Simulation summary

| Compound | Space group | Case | Method | Remark | Result | experimental value |
|---|---|---|---|---|---|---|
| SnHfS₂Se₂ | - | 2D form, +6% in-plane biaxial strain | CHGNet 0.3.0 (machine-learned potential) | - | E_strained − E_unstrained 30.20 meV atom⁻¹; average in-plane stress σ_2D (+ tensile, − compressive) 1.804 N/m | - |
| Mo₄SSe₅Te₂ | #6 | [010] axis strained uniaxially by -0.75% | PBE+D3(BJ) | - | volume per atom 20 Å3/atom | - |
| Y₄O₄SeTe | #12 | - | PBE+D3(BJ) | - | density 5.782 g/cm3; lattice parameter a 12.72 Å; length of lattice vector b 3.850 Å; lattice parameter β (conventional cell) 107.3 deg; average distance from the Y site to its first coordination shell 2.216 Å | - |
| Hf4TiC5 | Immm | -1.6% biaxial strain in the (100) plane | MACE-MPA-0 (machine-learned potential) | - | volume per atom 12 Å3/atom | - |
| 1T-SnSSe | - | - | r2SCAN+D3(BJ) | - | formation enthalpy -0.5 eV atom⁻¹ | - |
| AlCo₂Mo | #225 | - | DFT-LDA | - | theoretical energy band gap 0.0 eV | - |
| Y₂InScO₆ | #146 | -1% (10-10) biaxial strain | DFT (PBEsol) | - | E_strained − E_unstrained 1.972 meV atom⁻¹; average in-plane stress (σ_xx + σ_yy)/2 (tensile > 0) -2.205 GPa | - |
| Ta3VC4 | P21/m | - | DFT (PBEsol) | - | minimum first-shell distance around C 2.092 Å; largest C–ligand distance in the first coordination shell 2.246 Å | - |
| 1201-type TlCuSr₂O₅ | - | - | DFT (PBE) | - | formation enthalpy -1.6 eV atom⁻¹ | - |
| Bi₂AgCoY₂ | #160 | +2% (0001) biaxial strain | DFT (PBEsol) | - | (0001) out-of-plane strain -1.526 % | - |
| greenockite (CdS) | - | - | PET-MAD-S 1.6 (machine-learned potential) | - | lowest ω_opt(Γ) (< 0 if imaginary) 39.33 cm-1 | - |
| Ca₃GeS | #74 | - | DFT-LDA | - | volume per atom 27 Å3/atom | - |
| HfZrS4 | P3m1 | - | r2SCAN+D3(BJ) | - | harmonic average of the effective mass of holes over crystal directions 0.821 m_0; G_Hill 23.63 GPa; VRH-averaged elastic modulus E 58.86 GPa; single-crystal elastic constant C11 147.8 GPa; single-crystal elastic constant C12 29.61 GPa | - |
| HfTiBa₂O₆ | #225 | - | SevenNet-l3i5 (machine-learned potential) | - | volume per atom 14 Å3/atom | - |
| orthorhombic MoGe₂ | - | [100] axis strained uniaxially by +2.4% | DFT (PBEsol) | - | volume per atom 16 Å3/atom | unstrained MoGe2 (Pnma): volume = 15.65 Å³/atom (diffraction) |
| CoRh | #65 | - | DFT-LDA | - | net magnetization 1.0 μ_B/atom | - |
| 6H-ZnS | P63mc | started as P63mc (form 1) | DFT-LDA | doubtful: it includes the strain energy of another functional's geometry | formation enthalpy -0.9 eV atom⁻¹ | ZnS (sphalerite, F-43m): formation enthalpy = -205.98 kJ/mol (298.15 K) |
| Nb3Se4 | P63/m | - | r2SCAN meta-GGA | - | volume per atom 22 Å3/atom | volume = 21.48 Å³/atom (diffraction) |
| In2SeS | P21/m | - | PET-OMAD-S+D3(BJ) (machine-learned potential) | - | compression modulus 50 GPa | - |
| GeSi2 | P3m1 | +2% uniaxial strain along [0001], other dimensions held | HSE06@PBE | - | theoretical lowest direct bandgap 1.956 eV | - |
| ZnCdO₂ | #123 | - | DFT (PBE) | - | volume per atom 12 Å3/atom | - |
| Hf₂SrBaO₆ | #44 | - | BLYP | - | theoretical energy band gap 3.8 eV | - |
| bcc Co | - | - | r2SCAN meta-GGA | - | net magnetization 1.9 μ_B/atom | saturation moment per atom = 1.41 μB (bcc) |
| CsCl-type TlI | Pm-3m | - | DFT (PBE) | - | volume per atom 39 Å3/atom | volume = 36.99 Å³/atom (diffraction) |
| CoFeLa₂O₆ | #2 | - | DFT (PBEsol) | - | net magnetization 0.5 μ_B/atom | - |
| Rb₅Cl₄I | #123 | - | DFT (PBE) | - | lowest ω_opt(Γ) (< 0 if imaginary) -30.09 cm-1 | - |
| Al₂CoLi | #225 | - | PW91 | - | average DOS within approximately ±0.2 eV of the Fermi level 0.557 states/eV per atom; mean carrier speed at the Fermi energy 5.192 10⁵ m/s | - |
| AsNbO₄ | #52 | - | DFT (PBEsol) | doubtful: it includes the strain energy of another functional's geometry | formation enthalpy -2.0 eV atom⁻¹ | - |
| GaScYN₃ | #107 | lattice parameters set to YScAlN₃ values | DFT-LDA | - | harmonic average of the effective mass of holes over crystal directions 0.377 m_0 | - |
| La3Pb | Pm-3m | - | PBE+D3(BJ) | - | compression modulus 45 GPa | - |
| ZnMgO₂ | #26 | - | DFT (PBE) | - | lowest ω_opt(Γ) (< 0 if imaginary) 101.4 cm-1; one-third of the trace of the high-frequency dielectric tensor 3.688 | - |
| TaWTe4 | - | sheet | r2SCAN meta-GGA | doubtful: it includes the strain energy of another functional's geometry | formation enthalpy -0.2 eV atom⁻¹ | - |